Simulation summary

## ZrBr3 (P63/mcm)
r2SCAN+D4 results
CIELAB chroma: 21
L*: 41
CIE a*: 21
yellowness (b*): 3
R(633 nm): 28 %
total solar absorptance of a smooth, flat surface: 72 %

## LuLa<sub>3</sub> (#221)
r2SCAN+rVV10 results
average volume per atom: 34.2 A^3/atom

## KLaTe2 (R-3m)
G0W0 with spin-orbit coupling results
calculated E<sub>g</sub>: 2.49 eV

## GaAgI<sub>4</sub> (#82)
r2SCAN+rVV10 results
lowest Γ-point optical vibrational wavenumber: 32 cm⁻¹
top of the phonon spectrum at Γ with the LO–TO correction applied: 229 cm⁻¹
average frequency ω<sub>avg</sub> of the polar lattice vibrations: 56 cm⁻¹

## Ca3O2(OH)2 (P63mc)
r2SCAN+rVV10 results
density: 2.88 g cm⁻³
energy relative to the most stable decomposition products: 19 meV atom⁻¹
cohesive energy (E<sub>coh</sub>): 5.10 eV atom⁻¹

## In2IBr (Amm2)
HSE results
calculated lowest direct bandgap: 1.58 eV

## NiH (nickel monohydride) (#225)
PBEsol, fully quasi-harmonic results
average linear CTE at 300 K from full quasi-harmonic PBEsol calculations: 20.1 ppm/°C

## OsSbP (#31)
r2SCAN, of the electrons alone, at long wavelengths results
n: 4.290
birefringence: 0.401

## GaS (gallium monosulfide) (#12)
r2SCAN+rVV10 results
average volume per atom: 22.3 A^3/atom
measured: GaS (P63/mmc): volume 21.57 Å³/atom (diffraction)

## PbI<sub>4</sub> (plumbic iodide) (#166)
rev-vdW-DF2 results
average volume per atom: 48.2 A^3/atom

## Lu<sub>2</sub>BC<sub>2</sub> (#139), wavelength: 633, thickness: 10
PBE, from the optical spectrum results
Drude plasma energy ħω_p: 4.06 eV

## Sc<sub>2</sub>SeS<sub>2</sub> (#71), temperature: 300
Boltzmann equation in PET-OMAD (on a structure that the potential relaxed and DFT didn't) results
directionally averaged lattice contribution to the thermal conductivity at 300 K (MLFF + BTE): 8.70 W m⁻¹ K⁻¹
phonon thermal conductivity in the direction of highest conductivity at 300 K from Boltzmann transport calculations with an ML potential: 10.70 W m⁻¹ K⁻¹
lowest principal lattice thermal conductivity (LTC) at 300 K from a phonon BTE calculation with a machine learning potential (MLP): 6.00 W m⁻¹ K⁻¹
max/min LTC anisotropy at 300 K (MLIP-BTE): 1.77
mean phonon thermal conductivity κ<sub>ph</sub> at 300 K for isotopically pure material (Boltzmann transport, machine-learned force field): 8.90 W m⁻¹ K⁻¹
mode-averaged relative phonon linewidth ⟨Γ/ω⟩ (MLFF + BTE, 300 K): 2.0 %

## Pb<sub>3</sub>Ag<sub>3</sub>YCa<sub>2</sub> (#187)
GGA-PBEsol results
smallest principal plasma frequency: 3.17 eV
largest plasma energy ħω_p along any direction: 4.06 eV
√⟨v_F²⟩: 5.60 10⁵ m/s
resistivity scaling figure of merit ρ<sub>0</sub> × λ: 24.8 10⁻¹⁶ Ω m²
ρ × λ (best axis): 18.2 10⁻¹⁶ Ω m²
ρ × λ (worst-case axis): 30.4 10⁻¹⁶ Ω m²

## MoTiS (#129)
r2SCAN+D4 results
calculated E<sub>g</sub>: 0.00 eV

## RhO<sub>2</sub> (rhodium(IV) oxide) (#136)
r2SCAN, for the best-conducting or the mean polarisation results
remark: above a zero of ε1 at 0.95 eV that is too damped to count
lowest plasmon energy for the most conductive or the average polarisation: 10.09 eV

## MgIn2S4 (Fd-3m)
r2SCAN+rVV10 results
net magnetization: 0.00 μ_B/atom